According to vdW-DF-cx, L12 Ni3Fe(111) (Pm-3m) (thickness t = 8.2 Å) (remark: doubtful: it includes the strain energy of another functional's geometry) has a surface energy per unit area of 2.84 J/m2.
At the PET-MAD-S 1.6+D3(BJ) (machine-learned potential) level, Al3 As5 Ga2 (I-4m2) shows a volume per atom of 22.5 Å³ per atom.
According to GGA-PBE, the (010) surface of InAl4As4Sb (Imm2) (4.1 Å film) has a calculated direct band gap of 1.581 eV.
According to GGA-PBE, As1 P1(11-20) (R3m) (thickness t = 5.4 Å) (remark: doubtful: it includes the strain energy of another functional's geometry) has a surface energy per unit area of 0.48 J/m2.
At the GGA-PBEsol level, Co2 Nb1 S2 Sb1(100) (Pmn21) (thickness t = 3.6 Å) shows a mean nearest-neighbour distance of 2.230 angstrom, a geometric slab thickness excluding atomic radii of 2.916 angstrom and a shortest interatomic distance d_min of 2.150 angstrom.
At the PBE+D3(BJ) level, Hf2 Se1 Te3 (P3m1) shows an enthalpy of formation of -0.94 eV per atom.
According to PET-OMat-S (machine-learned potential), a neutral Ta vacancy (VTa) (3-fold site) in N3 Nb1 Ta2 (P-6) (36-atom cell, μi = μi(pure element)) has a formation energy E_f of 3.53 eV.
According to HSE06@PBE, 4H-SiC (P63mc) has a calculated direct band gap of 4.422 eV. Experimentally, SiC (3C, F-43m) has a smallest direct gap of 6.0 eV (298 K).
According to BLYP, Cu3 K1 S2(100) (C2/m) (thickness t = 13.2 Å) (remark: doubtful: it includes the strain energy of another functional's geometry) has a surface energy per unit area of 0.37 J/m2.
According to PET-OMat-S (machine-learned potential), a neutral Na-on-Cu antisite (NaCu) in Cu2 Na2 O6 Te1 (C2/m) (33-atom cell, μi = μi(pure element)) has a formation energy E_f of -1.54 eV.
At the PBEsol+D3(BJ) level, the (11-20) facet of greenockite (CdS) (thickness t = 8.3 Å) shows a surface energy per unit area of 0.66 J/m2.
At the LDA level, the (100) surface of Sr2MgWO6 (I4/m) (8.2 Å film) shows an electron affinity χ of 3.89 eV.
At the r2SCAN+D3(BJ)-ATM level, Nb2 Se3(010) (P21/m) (thickness t = 5.2 Å) shows a surface energy per unit area of 0.91 J/m2.
According to GGA-PBEsol, Si substituting for Al (SiAl) (next to 1 Cu and 6 Pt) in Al4 Cu1 Pt3 (R3) (1/16 substitution) has a DOS near EF (about ±0.4 eV) of 0.250 states/eV per atom.
According to GGA-PBE, Ge5 Si1 Sn2 (P3m1) has an enthalpy of formation of 0.07 eV per atom.
At the r²SCAN level, Al3 Cu4(11-20) (R-3m) (thickness t = 5.4 Å) shows a work function of 4.28 eV.
At the GGA-PBEsol level, As2 Ga2 In1 Sb1(11-20) (P3m1) (thickness t = 8.4 Å) shows a surface energy per unit area of 0.54 J/m2.
At the HSEsol level, a neutral S-on-Mo antisite (SMo) in Mo1 S1 Se3 W1 (P3m1) (cell size N_atoms = 24) (remark: doubtful: the step to a band edge, which was taken from another method's bands, may not hold here) shows a calculated occupied-unoccupied gap of 0.000 eV.
According to GGA-PBEsol, Ge1 Ni4 Si1(100) (Pmn21) (thickness t = 7.5 Å) has a surface energy per unit area of 1.98 J/m2.
According to r2SCAN+D3(BJ), a sheet of WMoS2Te2 (Cm) (2 layers) (remark: doubtful) has a work function of 3.29 eV.
At the GGA-PBEsol level, monoclinic ZrO2(001) (P21/c) (thickness t = 10.4 Å) shows an electron affinity χ of 3.50 eV. Measurements on ZrO2 (phase not stated) find an electron affinity of 2.4 eV.
At the PBE+U level, P substituting for O in rutile TiO2 (P42/mnm) (1 in 16) shows a net spin magnetic moment per cell of 1 μB and a maximum spin magnetic moment on a single atom of 0.608 μB.
At the PBE0@PBE level, the (11-20) surface of Al2GaAs3 (P3m1) (8.0 Å film) shows a calculated direct band gap of 2.737 eV.
At the PET-MAD-S 1.6+D3(BJ) (machine-learned potential) level, a sheet of 4H-SnS2 (P63mc) (1 layer) shows an energy of cleavage of 0.30 J/m2.
At the MACE-MPA-0 (machine-learned potential) level, Ag2 Se1(100) (Cmcm) (thickness t = 6.8 Å) shows a surface energy per unit area of 0.25 J/m2.
At the HSE06 level, C substituting for N (CN) (site 5 of 8) in Al3 Ga2 In3 N8 (Pm) (12.5% C doping) shows a calculated occupied-unoccupied gap of 0.000 eV.
According to GGA-PBE, cubic double perovskite Ba2FeMoO6 has a DOS near EF (about ±0.4 eV) of 0.215 states/eV per atom, a spin polarisation in the vicinity of the Fermi level of -96.62 % and a maximum spin magnetic moment on a single atom of 3.579 μB. When Ba2FeMoO6 (Fm-3m) is measured, the ordered moment is 4.1 μB (for Fe, give or take 0.1, at 10 K, by neutron diffraction, on a powder).
According to MS2, herzenbergite (SnS) has a calculated band gap Eg of 0.66 eV. Experimentally, it has a band gap of 1.15 eV (orthorhombic layered, 80 K, optical absorption).
According to GGA-PBEsol, C1 Si3 (P-4m2) has a DOS near EF (about ±0.4 eV) of 0.151 states/eV per atom.
At the GGA-PBEsol level, a neutral O vacancy (VO) (next to 3 Al and 1 Zn) in Al4 Mg1 O8 Zn1 (F-43m) (28-atom cell, μi = μi(pure element)) shows a formation energy E_f of 5.86 eV.
At the GGA-PBEsol level, Al2 N1 P1 (P-4m2) shows a Debye temperature ΘD from the average sound velocity of 627.1 K.
According to HSEsol, a 2D slab of Sb2 Se3 (Pnma) (number of layers: 2) has an electron affinity χ of 4.23 eV. In experiments on Sb2 Se3 (Pnma), the electron affinity is 4.15 eV.